Within r²SCAN+rVV10, Pb5Se2I6 (C2/m) is found to have a hole eff. mass (directional harmonic avg.) of 1.508 m_e. InAl4AsSb4 (Imm2) was studied in GW (G0W0@r²SCAN), where its calculated VBM–CBM gap equals 1.8 eV. C12H12N2Te2 (P-1) (ε_[001] = +3%, uniaxial) was studied in rVV10, where its hole eff. mass (directional harmonic avg.) equals 1.123 m_e, its strain-induced change in total energy equals 0.294 meV/atom and its σ (uniaxial, tension positive) equals 0.273 GPa. Within r2SCAN, NbRb3O8 (I-42m) (in the unit cell of K3NbO8) is found to have a calculated VBM–CBM gap of 3.4 eV. Ba2AgPd3Zn4 (C222) was studied in HSE06, where its mean atomic volume equals 22 Å^3/atom. Within r2SCAN, LaNaK2F6 (P4/mcc) is found to have an energy difference ΔE with respect to the I4/m ordered configuration of 56.85 meV/atom. Ga2B2P3Sb (R3m) was studied in r2SCAN, where its average electron effective mass equals 0.23 m_e. In5AgLa (P4/mmm) was studied in HSE06, where its mean atomic volume equals 26 Å^3/atom. In the lab, unstrained Co3W (P63/mmc) shows a volume of 11.69 Å³/atom (diffraction). D019 Co3W (P63/mmc) (biaxial ε_∥ = +1.2%, (0001) plane) was studied in PET-OMat-S (machine-learned potential), where its mean atomic volume equals 12 Å^3/atom. Within HSE06, Cu3Ag5 (I4mm) (ε_[100] = -1%, uniaxial) is found to have a calculated VBM–CBM gap of 0.0 eV. Within GLLB-SC, Se2S (P21) is found to have a hole eff. mass (directional harmonic avg.) of 1.094 m_e. AlGaSTeSe (P1) (P1 chemical order, 43% hetero-pairs) was studied in PBEsol, where its formation energy per atom equals -0.6 eV atom⁻¹. HgBa2Se2F2 (P-4m2) was studied in MS0, where its hole eff. mass (directional harmonic avg.) equals 0.681 m_e. Within PBEsol, PrRbSe2 (R-3m) (biaxial ε_∥ = +2.4%, (10-10) plane) (remark: doubtful: the cells may be in different spin or electronic states, so their differences needn't come from the stated change) is found to have a density of states within about 0.2 eV of the Fermi energy of 1.603 states/eV per atom, a Fermi velocity averaged over the Fermi surface of 0.471 10⁵ m/s and a strain-induced change in total energy of -7.388 meV/atom. InSc5N6 (P4/mmm) was studied in PBEsol, where its formation energy per atom equals -1.7 eV atom⁻¹. Al2PtRu2IrMn2 (P-4m2) (in the unit cell of Mn2IrCo2PtAl2) was studied in SevenNet-0 (machine-learned potential), where its elastic stiffness c44 equals 76.71 GPa, its Poisson's ratio ν_H in the Hill approximation equals 0.417, its longitudinal wave speed c_L in a polycrystal equals 5.427 km/s, its transverse acoustic velocity v_T in polycrystalline form equals 2.045 km/s and its Debye temperature from elastic constants equals 291.9 K. Within PBEsol, BaNiSe2O8 (R-3) is found to have a magnetic moment of 0.2 μB/atom. In the lab, CoSmSi (P4/nmm) shows a = 4.01, c = 6.776 Å. CoSmSi (P4/nmm) was studied in PBEsol, where its unit cell dimension a equals 3.875 Å, its unit cell dimension c equals 7.069 Å, its ρ equals 7.427 g/cm^3, its average nearest-neighbor distance equals 2.510 Å, its shortest Si–neighbor distance in the first coordination shell equals 2.273 Å and its longest center-to-vertex distance in the Si coordination polyhedron equals 2.273 Å. Within MACE-MPA-0 (machine-learned potential), Cr3Ta2C2N3 (P3m1) is found to have an arithmetic mean of the Voigt and Reuss shear moduli of 107.7 GPa, an E_VRH of 282.6 GPa, an elastic stiffness c11 of 411.4 GPa, an elastic stiffness c12 of 172.1 GPa, an elastic stiffness c13 of 145.7 GPa and an elastic stiffness c33 of 509.6 GPa. Within PBEsol+D3(BJ), CdBa2SeO6 (Fm-3m) is found to have a formation energy per atom of -1.9 eV atom⁻¹. Within PET-OMat-S (machine-learned potential), MnMg6O8 (Fm-3m) is found to have a min. optical phonon freq. at Γ (imag. as negative) of 200.2 1/cm. GaAu (P21/m) (in the unit cell of AuAl) was studied in HSE06, where its density of states within about 0.2 eV of the Fermi energy equals 0.226 states/eV per atom. Within HSE06, NiMoF6 (R-3) (+2.4% uniaxial strain along [0001], other dimensions held) is found to have an average nearest-neighbor distance of 1.962 Å, a shortest Mo–neighbor distance in the first coordination shell of 1.954 Å and a longest center-to-vertex distance in the Mo coordination polyhedron of 1.954 Å. Within PBEsol, Ni7Ge2Si2 (P3m1) (pressure: 9 GPa) is found to have a mean atomic volume of 11 Å^3/atom. C6H18N8O6Se2 (P-1) was studied in r²SCAN+D3(BJ), where its arithmetic mean of the Voigt and Reuss shear moduli equals 10.44 GPa, its E_VRH equals 27.05 GPa and its Poisson's ratio ν_H in the Hill approximation equals 0.295. Within DD-RSH-CAM, CsICl6 (R-3) (-4.5% biaxial strain in the (0001) plane, other dimensions held) is found to have a calculated VBM–CBM gap of 4.2 eV. Within PBEsol, W17O47 (P2/m) is found to have a calculated VBM–CBM gap of 0.0 eV. Within GW (G0W0@PBEsol), Hf2ScLiO6 (R3) (in the unit cell of LiScPb2O6) is found to have a calculated VBM–CBM gap of 6.7 eV. Within PBEsol, Bi2Ti (Pnma) (in the unit cell of HfBi2) is found to have a density of states within about 0.4 eV of the Fermi energy of 0.738 states/eV per atom. ruthenium oxide (P42/mnm) ([100], [001] shear strain component = +2.25%) was studied in GFN1-xTB (tight binding), where its strain-induced change in total energy equals 1.227 meV/atom and its tangential stress equals 1.642 GPa. Within PBEsol0, Al3Ga3Sb2PAs3 (Cm) (ε_[100] = +1.5%, uniaxial) is found to have a calculated VBM–CBM gap of 2.1 eV. antiperovskite InSc3N (biaxial ε_∥ = -1.2%, (111) plane) was studied in vdW-DF-cx, where its density of states within about 0.2 eV of the Fermi energy equals 0.467 states/eV per atom.